Computed values

r2SCAN gives Cu3AlTi (space group R-3m) (ordered R-3m structure with 57% unlike-atom pairs) a net magnetic moment μ of 0.10 Bohr magnetons per atom. GW (G0W0@r2SCAN) gives cubic BaSi2 (remark: doubtful) a theoretical smallest direct gap of 0.355 eV. Measurements on BaSi2 (Pnma) find a smallest direct gap of 1.39 eV (film, 500 nm, 295 K, direct absorption edge from photocurrent spectrum). r2SCAN gives TaCu3S3Te (space group R3m) (+1% strain applied along the [1-100] axis) (remark: doubtful) an electron band mass of 1.14 m₀. HSE06 predicts that Pb3Sr2O8 (space group C2/m) (in the Sr2Sn3O8 lattice) has a theoretical smallest direct gap of 3.156 eV. vdW-DF3-opt1 predicts that AgBC4PN3 (space group R3m) has an electron band mass of 3.32 m₀. r2SCAN predicts that Al8Ni2Co (space group P-1) (in the CoNi2Sn8 lattice) has a θD from elastic constants of 295.3 K. r2SCAN gives BiPt2BaSb (space group P2_1/m) a mean atomic volume of 25.3 A^3/atom. r2SCAN gives Al2Te3 (space group I4_1md) (in the Ga2Te3 lattice) a theoretical band-gap energy of 2.08 eV. In the lab, unstrained Al2Te3 (phase not stated) shows a band gap of 2.5 eV. PBEsol predicts that tetragonal Mo2B (space group I4/mcm) (-1.5% biaxial strain in the (100) plane) has a total energy per atom referenced to zero strain of 9.563 meV atom⁻¹ and a ⟨σ∥⟩ (tension positive) of -8.560 GPa. HISS predicts that Al6NiIrCo4 (space group P4mm) has a net magnetic moment μ of 0.29 Bohr magnetons per atom. r2SCAN gives CsRbO2 (space group Aem2) (C2 order with 50% unlike pairs) a total-energy difference E − E(ordered C2/c) of -0.272 meV atom⁻¹. MACE-MPA-0 (machine-learned potential) gives V2NaS2O (space group P4/mmm) a frequency of the highest optical mode at Γ in the computed cell of 478.5 cm-1. SevenNet-0 (machine-learned potential) gives PtCo3Ge4 (space group C2/m) a heat of formation of -0.30 eV atom⁻¹. PBEsol predicts that Ir6WTa (space group P-6m2) ((0001) plane strained biaxially by -2%) has a DOS within ~0.2 eV of EF of 0.462 states/eV per atom, a total energy per atom referenced to zero strain of 29.30 meV atom⁻¹ and a ⟨σ∥⟩ (tension positive) of -16.76 GPa. PBEsol predicts that AlIn3NSb3 (space group P3m1) (in the In3AlNAs3 lattice) has a DOS within ~0.2 eV of EF of 0.182 states/eV per atom. SevenNet-l3i5+D3(BJ) (machine-learned potential) predicts that Bi2Mg3S2Cl8 (space group C2/m) has a lowest Γ-point phonon frequency excluding acoustic modes (imaginary reported as negative) of -64.93 cm-1. LDA predicts that Pd2NpSi2 (space group I4/mmm) ((110) plane strained biaxially by +2.4%) (remark: not the ground state) has a DOS within ~0.2 eV of EF of 2.051 states/eV per atom, a spin polarization near EF of 71.24 % and a largest atomic spin magnetic moment of 3.379 μ_B. PET-OMat-S (machine-learned potential) gives Ag2Au8NbTi (space group P4/mmm) a Voigt–Reuss–Hill shear modulus of 27.66 GPa, an E_Hill of 77.42 GPa, a single-crystal elastic constant C11 of 163.0 GPa, a single-crystal elastic constant C12 of 101.5 GPa, a single-crystal elastic constant C13 of 118.1 GPa and a single-crystal elastic constant C33 of 153.2 GPa. PBEsol predicts that HfScAs (space group P4/nmm) has a mean atomic volume of 19.3 A^3/atom. PET-MAD-S 1.6 (machine-learned potential) predicts that GeHf2C2Sn (space group I-4m2) (remark: doubtful: it relaxed to a cell whose proportions differ from the given one's by over 8%) has a mean atomic volume of 19.0 A^3/atom. HISS+SOC gives SrPdS2O (space group Cmcm) (remark: doubtful: it relaxed to a cell whose proportions differ from the given one's by over 8%) a mean atomic volume of 19.1 A^3/atom. PBEsol predicts that VMgF6 (space group P4/mmm) (ordered P4/mmm structure with 67% unlike-atom pairs) has a largest atomic spin magnetic moment of 0.939 μ_B and a total-energy difference E − E(ordered Fm-3m) of 32.64 meV atom⁻¹. r2SCAN gives AgScBa2O4 (space group P4/mmm) a θD from elastic constants of 320.5 K. PET-OMat-S (machine-learned potential) predicts that Mg2Cd5S5Se2 (space group Cm) has a mean atomic volume of 26.2 A^3/atom.